- Ru4Co2PdNi (Amm2): PBEsol theoretical density 11.49 g cm⁻³, mean nearest-neighbour distance 2.540 Å, lattice constant a 4.182 Å, b-axis length 5.266 Å, c-axis length 9.018 Å, average distance from the Ru site to its 12 nearest neighbors 2.601 Å
- hexagonal Cr6ZrGe6 (P6/mmm), ε_[0001] = -2.25%, uniaxial: WC calculated band gap 0.00 eV
- L12 PdCu3 (Pm-3m): EAM (force field) average volume per atom 12.7 Å^3/atom [experiment: volume 12.56 Å³/atom (diffraction)]
- hexagonal PtMn5 (P-62m), cell parameters taken from Mn5Ni: HSE06 average DOS within approximately ±0.2 eV of the Fermi level 0.807 states/eV per atom
- monoclinic C2H6Cd (P21/c), 1 GPa: r2SCAN+D3(BJ) (remark: doubtful) electron effective mass 0.77 m₀
- tetragonal Ru2CeAs2 (I4/mmm), (001)-plane biaxial strain: +2%: PBEsol+SOC average DOS within approximately ±0.2 eV of the Fermi level 1.362 states/eV per atom, max. atomic spin moment ms 0.495 μB, largest orbital moment magnitude on any atom 0.409 μB
- hexagonal Cu2BaGe (P63/mmc): HISS average volume per atom 22.4 Å^3/atom
- cubic Cu4YCa (F-43m): MS-PBEl formation energy -0.10 eV/atom
- orthorhombic AlFeGe (Pnma): WC (remark: doubtful: it includes the strain energy of another functional's geometry) ΔE (vs. P4/nmm phase) 93.99 meV atom⁻¹
- orthorhombic HgAg2GeSe4 (Pmn21): HSE12s calculated band gap 0.71 eV
- monoclinic Ca2GeS4 (P21/m): PET-MAD-S 1.6 (machine-learned potential) average volume per atom 23.1 Å^3/atom
- tetragonal Cu2SrO4 (I41/a), under +1.2% shear between [110] and [001]: r2SCAN E(ε) − E(0) 0.253 meV atom⁻¹, σ_shear 0.577 GPa
- rhombohedral ScCdSbS (R3m), cell parameters taken from CdInSbS: PBEsol elastic tensor component C33 71.01 GPa, elastic tensor component C44 6.70 GPa, Poisson's ratio (Hill) 0.409, longitudinal acoustic velocity (polycrystalline average) 3.455 km s⁻¹, vt (polycrystal) 1.358 km s⁻¹, Debye characteristic temperature from elastic data 147.8 K
- hexagonal Cu2CeLaSi2 (P-6m2): HSE12s calculated band gap 0.00 eV
- tetragonal ZnPt4Fe (P4/mmm), (001)-plane biaxial strain: -3%: PBEsol (remark: doubtful) MCA energy (positive for easy-axis anisotropy) 0.773 meV atom⁻¹, MAE density (easy axis if positive) 8.987 MJ/m³
- orthorhombic SnHgCu2SSe3 (Amm2): LDA calculated band gap 0.00 eV